DFT results

crystal & space group & case & method & result & measured \\
\hline
FeB-type YPt & - & - & optB86b-vdW & formation enthalpy -1.29 eV per atom & formation enthalpy -208 kJ/mol (powder, direct synthesis calorimetry at 1473 K) \\
AgIn$_2$AsTe$_2$ & No. 119 & temperature: 300 & HSE06 & c-axis lattice thermal conductivity at 300 K from the Boltzmann transport equation with HSE06 1.76 W/m·K & - \\
Ti3WN6 & Cmc21 & - & PBEsol, harmonic & softest optical mode frequency at q = 0 in GGA-PBEsol (negative if unstable) -27 cm⁻¹; PBEsol maximum zone-center phonon frequency without the nonanalytic term 937 cm⁻¹; lowest phonon frequency at cell-doubling q-points (PBEsol, negative if imaginary) -48 cm⁻¹; largest imaginary phonon frequency from PBEsol (shown as negative, 0 if none) -48 cm⁻¹; maximum phonon frequency (PBEsol) 949 cm⁻¹ & - \\
AsHS$_2$ & No. 33 & - & r²SCAN & B$_0$ 9 GPa & - \\
Y$_2$GaN$_3$ & No. 15 & - & an optimally tuned hybrid with spin-orbit coupling & calculated VBM–CBM gap 2.66 eV & - \\
Sc$_3$GeN$_2$ & No. 12 & - & r²SCAN & magnetic moment per atom 0.00 μB per atom & - \\
Cs$_2$HgTe & No. 225 & - & r²SCAN+rVV10 & B$_0$ 15 GPa & - \\
stannite-type CuZn$_2$GaSe$_4$ & - & - & r²SCAN+rVV10 & shear modulus 31 GPa; Young's modulus E 81 GPa & - \\